{"compound": "cubic perovskite CsGeBr3", "method": "DFT (PBEsol)", "hole mass (harmonic mean over directions) [m_e]": 0.032, "shear modulus (Hill average) [GPa]": 14.77, "Young's modulus (Hill average) [GPa]": 37.40, "elastic constant C11 [GPa]": 58.25, "elastic constant C12 [GPa]": 10.80}
{"compound": "PbSnSi2O8", "space_group": "#6", "system": "at the lattice parameters of SnGeSi2O8", "method": "vdW-DF-cx", "hole mass (harmonic mean over directions) [m_e]": 2.171}
{"compound": "GaIn3P4", "space_group": "#6", "method": "DFT (PBE)", "hole mass (harmonic mean over directions) [m_e]": 0.141}
{"compound": "SnSi2O6", "space_group": "#21", "system": "at the lattice parameters of GeSi2O6", "method": "DFT (r2SCAN)", "remark": "doubtful", "hole mass (harmonic mean over directions) [m_e]": 2.042}
{"compound": "cubic CsPbBr3", "space_group": "Pm-3m", "method": "PBE+D3", "hole mass (harmonic mean over directions) [m_e]": 0.155, "experimental value": "CsPbBr3 (Pnma): hole mass = 0.26 m_e (angle-resolved photoelectron spectroscopy)"}
{"compound": "As", "system": "2D slab, +3% in-plane uniaxial strain perpendicular to the shortest lattice vector, other dimensions fixed", "method": "revTPSS", "hole mass (harmonic mean over directions) [m_e]": 0.143, "energy relative to the unstrained cell [meV/atom]": 2.420, "uniaxial stress, positive in tension [N/m]": 0.603}
{"compound": "CrAgS2", "space_group": "#160", "system": "under uniaxial strain of -0.75% in the [1-100] direction", "method": "DFT (PBEsol)", "remark": "doubtful", "hole mass (harmonic mean over directions) [m_e]": 0.830}
{"compound": "AlGe2TaO6", "space_group": "Fm-3m", "system": "at 5 GPa", "method": "DFT (PBEsol)", "hole mass (harmonic mean over directions) [m_e]": 0.404}